Task: estimate the r2SCAN+rVV10 result for Ag8Hg16In7MoSe32 (space group P1).
Answer: density 6.94 g/cm³, energy above competing phases 69 meV/atom, cohesive energy 2.63 eV/atom and states at Fermi level 0.05 per eV per atom

Task: estimate the r²SCAN result for the (100) orthorhombic Cd₂MgS₃ surface (space group Cmc2₁).
Answer: ionization energy 6.6 eV

Q: What does the study of a defect (r2SCAN, against HSE06's band edges, with one trapped carrier's self-interaction removed) give for a Zn-for-Ge substitution in tetragonal Ca₂Ge₇O₁₆ (space group P-4b2)?
A: The defect's formation energy in mid-gap, under the growth that favours it is 2.73 eV.

Task: estimate the r2SCAN+rVV10 result for triclinic Ta₂LaSrO₃N₃ (space group P1).
Answer: energy of formation -2.5 eV/atom

Task: estimate the r²SCAN result for the (110) orthorhombic Fe₂MoB₄ surface (space group Immm).
Answer: surface energy 2.1 J/m2

Task: estimate the vdW-DF-cx result for Zr2PSe2 (space group P63mc).
Answer: volume 22 Å³/atom

Q: What does r²SCAN give for tetragonal Co₂FeMn (space group P4/mmm)?
A: The volume is 12 Å³/atom.

Q: What does r2SCAN+rVV10 give for Ni2TaGa (space group Fm-3m)?
A: The volume is 13 Å³/atom.
In experiments on it, the volume is 13.05 Å³/atom (diffraction).

Task: estimate the HSE result for kirchhoffite (CsSi₂BO₆).
Answer: calculated band gap 7.2 eV

Q: What does r²SCAN give for CeRhCd2 (space group Cmcm)?
A: The volume is 22 Å³/atom.

Task: estimate the PBE0 result for tetragonal Hf₃GeO₈ (space group I-42m).
Answer: band gap by PBE0 7.15 eV

Task: estimate the r2SCAN+rVV10 result for cubic perovskite cesium cadmium bromide.
Answer: net moment 0.0 μB/atom

Q: What does r²SCAN give for a Ne interstitial defect in orthorhombic Ni₅Mn (space group Cmmm) (remark: with the framework broken)?
A: The binding energy of one added Ne atom is -7.80 eV.

Task: estimate the r2SCANh result for triclinic AlBi₂₃Ge₂O₄₀ (space group P1).
Answer: energy of formation -1.4 eV/atom

Task: estimate the HSE result for tetragonal HgAg₂GeSe₄ (space group I-42m).
Answer: calculated least direct gap 0.49 eV

Task: estimate the r²SCAN result for monoclinic CaYO₄ (space group Cm).
Answer: largest atomic moment 0.31 μB, magnetisation 0.00 T and lead of parallel spins over the best other order -2 meV per magnetic atom

Task: estimate the r²SCAN result for monoclinic ZrHf₅ON₄ (space group Cm).
Answer: net moment 0.0 μB/atom

Task: estimate the r²SCAN result for orthorhombic Sn₂Pr (space group Cmmm).
Answer: volume 29 Å³/atom

Q: What does r²SCAN give for tetragonal InPdSc₂ (space group P4/mmm)?
A: The net moment is 0.0 μB/atom.

Q: What does r2SCAN+rVV10 give for the (100) triclinic WV₇Cu₁₆Cs₈Se₃₂ surface (space group P1)?
A: The surface energy is 0.5 J/m2.

Task: estimate the the study of adsorption in HSE06+D4 (starting from r2SCAN's structures) result for the (0001) trigonal SnIn₅Na₆Sb₆ surface (space group P31m).
Answer: adsorption energy of H by HSE06+D4 0.151 eV

Task: estimate the HSE result for GeAsTe3 (space group R-3).
Answer: calculated band gap 0.7 eV

Task: estimate the r²SCAN result for pyrochlore yttrium pyrogermanate.
Answer: net moment 0.0 μB/atom

Task: estimate the r2SCAN+rVV10 result for Ba2MgAl7 (space group P-4m2).
Answer: volume 24 Å³/atom

Q: What does r²SCAN give for tetragonal Er₂Ba₃O₅I₂ (space group I4/mmm) (remark: 4f levels left out)?
A: The calculated band gap is 4.3 eV.

Q: What does r²SCAN give for orthorhombic actinium sulfide (Ac₂S₃) (space group Pnma)?
A: The shear modulus is 32 GPa and the Young's modulus is 83 GPa.

Q: What does G₀W₀@r2SCAN (with r2SCAN's spin-orbit coupling added) give for orthorhombic AlZnAsSe (space group Pmm2)?
A: The calculated least direct gap by G0W0 with spin-orbit coupling is 2.27 eV and the calculated excess of the least direct gap over the band gap by G0W0 with spin-orbit coupling is 0.00 eV.

Task: estimate the GGA-PBEsol result for trigonal Hf₂YN₃ (space group P-3m1).
Answer: mean surface energy of the equilibrium shape 1.566 J/m², share of the equilibrium shape on its main form of face 98 %, flatness of the equilibrium shape 1, elongation of the equilibrium shape 1, sphericity of the equilibrium shape 0.81 and formation energy of a 5 nm particle -1.733 eV per atom

Task: estimate the r2SCAN+U result for monoclinic V₁₂CaSr₃O₃₂ (space group C2/m) (remark: the magnetic order is undecided).
Answer: largest atomic moment 0.77 μB, magnetisation 0.07 T and lead of parallel spins over the best other order 0.0 meV per magnetic atom

Task: estimate the r²SCAN result for tetragonal NbHfGe (space group I4/mmm).
Answer: net moment 0.0 μB/atom

Q: What does r²SCAN give for TmZnAlGe2 (space group P3m1)?
A: The volume is 20 Å³/atom.

Task: estimate the the study of a defect (r2SCAN+rVV10, against HSE06's band edges) result for a Ni interstitial defect in trigonal tungsten hexaazide (W(N₃)₆) (space group P-3).
Answer: defect's formation energy in mid-gap, under the growth that favours it -0.34 eV and interstitial's formation energy in mid-gap, from its element -0.34 eV